C7H5ON (P-1): calculated and measured properties

Volume: calculated: r2SCAN+rVV10 10.23 Å³/atom | experiment: 10.98 Å³/atom (174 K, diffraction)